Computed values

Mo2 Si4 Ti1 Zr1 (space group Pmm2) by LDA -> D(E) averaged from about 0.2 eV below to about 0.2 eV above EF 0.514 states/eV per atom
Cr1 Hf2 N3 (space group C2/c) by LDA -> net spin moment 0.29 μ_B/atom
C1 Hf1 Ti1 (space group R3m) by PET-OMAD-S (machine-learned potential) -> atomic volume 14.5 Å³/atom
C2 Si1 W1 (space group P63mc), (11-20) in-plane biaxial strain of -2% by PBEsol -> calculated energy gap 0.00 eV
C2 Mo3 V1 (space group Pc) by PET-OMAD-S (machine-learned potential) -> modulus of rigidity (Hill average) 135.9 GPa, Hill Young's modulus EH 349.2 GPa, Poisson's ratio (Hill) 0.285, polycrystalline longitudinal elastic wave velocity vl 7.286 km/s, transverse sound velocity vt of the polycrystalline aggregate 3.998 km/s, θD from elastic constants 582.7 K
HgZnTe2 (space group P3m1), P3m1 order with 33% unlike pairs by PET-MAD-S 1.6+D3(BJ) (machine-learned potential) -> atomic volume 31.3 Å³/atom
Bi2 Cd1 O6 (space group P42/mnm) by MACE-MPA-0 (machine-learned potential) (remark: without LO-TO splitting) -> highest phonon wavenumber at q = 0 (without LO–TO splitting) 599 cm⁻¹
cubic HfO2 (space group Fm-3m), at 16 GPa by PBEsol (remark: doubtful) -> lattice parameter a 4.959 Å, mean distance to the closest neighbouring atom 2.147 Å, mean Hf-site bond distance (CN = 8) 2.147 Å [experiment: HfO2 (cubic, Fm-3m) at ambient pressure: a = 5.11 Å]
Fe1 Sb2 (space group Pnnm) by r²SCAN -> frequency of the lowest Γ-point optical mode (negative values denote imaginary frequencies) 93.94 cm⁻¹
Al9 Ru2 (space group P21/c) by PET-OMat-S (machine-learned potential) -> atomic volume 16.5 Å³/atom
L12 LaPb3, (001) in-plane biaxial strain of -1% by LDA -> atomic volume 28.1 Å³/atom [experiment: unstrained LaPb3 (Pm-3m): volume = 30.16 Å³/atom (diffraction)]
Hg3 S2 Te1 (space group C2), (100) in-plane biaxial strain of +2.4% by PBE+D3 -> atomic volume 27.5 Å³/atom
Br3 Cs1 Cu1 (space group C2221), (010) in-plane biaxial strain of -1.5% by PBE0 -> calculated min. direct gap 1.355 eV
Cu2 Hf1 Se4 Zn1 (space group I-42m) by PBEsol (remark: doubtful) -> direction-averaged hole mass mh (harmonic mean) 1.668 m₀
Ge3 O8 Si1 (space group C2/m), uniaxial strain ∥ [001]: -2.4% by GW (G0W0 from PBE) -> calculated min. direct gap 4.831 eV
HgI (space group P63mc) by WC (remark: doubtful: it includes the strain energy of another functional's geometry) -> relative energy E_rel (reference: I4/mmm structure) 266.4 meV/atom
Ge1 O4 Sn3, 2D sheet by HSE06@PBE -> IP 5.96 eV
Ba1 Nb2 O6 Sr1 (space group Fm-3m) by MACE-MPA-0 (machine-learned potential) -> K0 163 GPa
Ba2 O6 Pb1 Zr1 (space group P4/mmm) by MACE-MPA-0 (machine-learned potential) (remark: without LO-TO splitting) -> highest phonon wavenumber at q = 0 (without LO–TO splitting) 677 cm⁻¹
Co2 Ni1 Pd1 (space group P4/mmm) by PBEsol -> atomic volume 11.5 Å³/atom
Hf2 S2 Se4 V1 (space group C2/m) by PBE (remark: doubtful) -> calculated energy gap 0.00 eV
Sc6AlN7 (space group Immm) by PBE -> calculated density 4.203 g/cm³, mean distance to the closest neighbouring atom 2.207 Å, lattice parameter a 3.150 Å, lattice parameter b 4.494 Å, lattice parameter c 22.04 Å, mean Al-site bond distance (CN = 6) 2.174 Å
YScO3 (space group R32) by MACE-MPA-0+D3(BJ) (machine-learned potential) -> E_form -3.72 eV/atom
Ge1 O6 Si2 (space group C222), (010) in-plane biaxial strain of +1% by LDA -> E(ε) − E(0) 1.400 meV/atom, average in-plane stress (tensile positive) 1.690 GPa
Ba1 O6 Sr1 Zr2 (space group Cmcm) by PBE -> calculated min. direct gap 3.427 eV
GaAl3N4 (space group P-43m), -0.8% biaxial strain in the (001) plane by PBEsol -> direction-averaged hole mass mh (harmonic mean) 0.943 m₀, E(ε) − E(0) 1.196 meV/atom, average in-plane stress (tensile positive) -2.235 GPa
Ag2Mg2CO (space group R3m), on the lattice of Na2Mg2CO by PBEsol -> mean distance to the closest neighbouring atom 2.281 Å, mean first-shell distance at the Ag site 2.649 Å
O3 Ru1 Sr1 (space group C2/m), +2% equibiaxial strain in (100), other strain components zero by PBE -> mean distance to the closest neighbouring atom 2.163 Å, smallest first-neighbour distance of ruthenium 1.978 Å, longest Ru–neighbour distance in the first coordination sphere 2.023 Å
In3 Mg1 (space group Pm-3m) by r²SCAN -> calculated density 6.328 g/cm³, mean distance to the closest neighbouring atom 3.246 Å, lattice parameter a 4.591 Å, mean Mg-site bond distance (CN = 12) 3.246 Å [experiment: a = 4.6 Å (L1_2 (AuCu3 type))]
Bi1 Ge2 N4 Tl1 (space group I-4) by PBEsol -> atomic volume 14.7 Å³/atom
Ga1 In2 N4 Sc1 (space group Pm), constrained to the In2GaAlN4 lattice by PBEsol -> calculated min. direct gap 1.118 eV
Ga2 La1 Rh3 (space group P6/mmm), (0001) in-plane biaxial strain of -1% by PBEsol (remark: doubtful) -> E(ε) − E(0) 2.366 meV/atom